Computed values

## magnesium thioaluminate (MgAl2S4) (space group R-3m), freestanding sheet, 1-layer slab
LDA results
calculated lowest direct bandgap: 2.071 eV
expt.: bulk MgAl2S4 (Pnma): band gap = 4.14 eV (single crystal, 300 K, optical energy gap)

## TaPtAl2 (space group Pmc21)
r2SCAN results
remark: doubtful: it includes the strain energy of another functional's geometry
formation energy from the elements: -0.50 eV atom⁻¹

## In2GaP3(100) surface (space group I-4m2), d_slab = 4.0 Å
RPBE results
CBM depth below vacuum: 3.66 eV

## Ga2AlSb3(010) surface (space group Imm2), d_slab = 19.5 Å
PBEsol results
calculated VBM–CBM gap: 0.46 eV

## GeSnO4(010) surface (space group Cmmm), d_slab = 10.0 Å
rev-vdW-DF2 results
calculated VBM–CBM gap: 1.02 eV

## chromium(II) selenide (CrSe) (space group P6_3/mmc), (11-20) facet, d_slab = 5.5 Å
PBEsol results
remark: not the ground state
mean nearest-neighbour distance: 2.478 Å
geometric slab thickness excluding atomic radii: 3.758 Å
closest atom–atom distance: 2.456 Å

## TlIn3S4 (space group I-42m)
r2SCAN results
V/N: 25.9 A^3/atom

## Co2NiCu (space group I4/mmm)
PBEsol results
density of states N(E) averaged over approximately E_F ± 0.2 eV: 1.161 states/eV per atom
average v_F: 2.663 10⁵ m/s
spin polarization P close to the Fermi level: -71.90 %
largest local spin magnetic moment μ_spin: 1.662 μ_B

## SiGe5N8 (space group Pm), neutral V(N) (site 3 of 8), simulation box of 28 atoms
PBE results
remark: doubtful
cell spin magnetic moment: 0.387 μ_B
largest local spin magnetic moment μ_spin: 0.022 μ_B

## bcc gold
WC results
average v_F: 14.04 10⁵ m/s

## Nb2W2S5Te2Se (space group Pm)
PBE+D3(BJ) results
excess enthalpy over a mechanical mixture of Pm Nb2W2S5Se3 and Pm Nb2W2S5Te3: -2.000 meV per atom

## 1T-tin diselenide (space group P-3m1), freestanding sheet, 1-layer slab
PET-OMat-S+D3(BJ) (machine-learned potential) results
cleaving energy: 0.37 J/m2

## HfZrSe4 (space group P2/c), freestanding sheet, 1-layer slab
HSE06@PBE results
calculated lowest direct bandgap: 1.422 eV

## Mg2CdO3(100) surface (space group C2/m), d_slab = 13.2 Å
PBEsol results
mean nearest-neighbour distance: 2.122 Å
geometric slab thickness excluding atomic radii: 11.16 Å
closest atom–atom distance: 2.020 Å

## rhombohedral CsGeBr3 (space group R3m), (11-20) surface, 4.0 Å film
PBE+D3 results
IP: 5.75 eV

## Al2PAs (space group R3m)
PW91 results
calculated largest gap near E_F: 1.396 eV
calculated E_gap (HOMO-LUMO): 1.396 eV

## Au2In4AgSn3 (space group Amm2)
PET-OMAD-S (machine-learned potential) results
highest Gamma-point phonon wavenumber of the calculated cell: 118.7 cm⁻¹

## boron nitride (BN) (space group P-6m2), freestanding sheet, 1-layer slab
optB88-vdW results
calculated lowest direct bandgap: 4.709 eV
expt.: BN (hexagonal (layered), P63/mmc): smallest direct gap = 6.42 eV (film, 300 K, photocurrent excitation spectroscopy)

## rutile GeO2 (space group P42/mnm), (001) surface, 7.2 Å film
PBEsol results
CBM depth below vacuum: 6.47 eV

## MnSe (space group Fm-3m), (001) surface, 5.2 Å film
PBE results
remark: not the ground state; doubtful: it includes the strain energy of another functional's geometry
E_surf: 0.08 J/m2

## HfSi, (100) film, about 14 Å thick, with Zr for the outermost Hf
PBE results
E_vac − E_F: 2.62 eV

## β-Sn3N4 (space group P63/m), (0001) surface, 5.2 Å film
PBE+D3(BJ) results
CBM depth below vacuum: 5.55 eV

## GeSe, Tl substituting for Ge in a sheet, 5.56% Tl
PBE results
remark: doubtful
E_vac − E_F: 4.42 eV

## rock-salt hafnium nitride, S(N), substituted fraction x = 1/16
PBE results
length of lattice vector a: 4.581 Å
average of the 6 shortest interatomic distances from the doping site: 2.461 Å
volumetric strain based on volume per atom: 3.112 %

## hafnium titanate (HfTiO4) (space group Pmma), (100) facet, d_slab = 5.9 Å
PBE results
IP: 6.52 eV

## wurtzite CdS (space group P63mc), (10-10) surface, 3.6 Å film
AM05 results
remark: doubtful
E_vac − E_F: 6.24 eV
expt.: CdS (wurtzite, P63mc): work function = 4.4 eV (n-type)

## ZrSnTe4 (space group P-3m1), Ga(Sn), substituted fraction x = 1/4
rev-vdW-DF2 results
density of states N(E) averaged over approximately E_F ± 0.4 eV: 0.451 states/eV per atom

## MgCdZn4O6 (space group P3m1)
HSE06@PBE results
calculated VBM–CBM gap: 1.71 eV

## Sn3S2Se4 (space group R3), freestanding sheet, 1-layer slab
HSE06@PBE results
remark: doubtful
IP: 6.68 eV

## TiTaCAl(11-20) surface (space group R3m), d_slab = 6.1 Å
optB88-vdW results
calculated VBM–CBM gap: 0.00 eV

## MoSeTe (space group P6_3mc), freestanding sheet, N = 2 layers
PBE0 results
calculated VBM–CBM gap: 1.66 eV

## Al3GaN4 (space group P-43m)
r2SCAN results
static relative permittivity: 8.4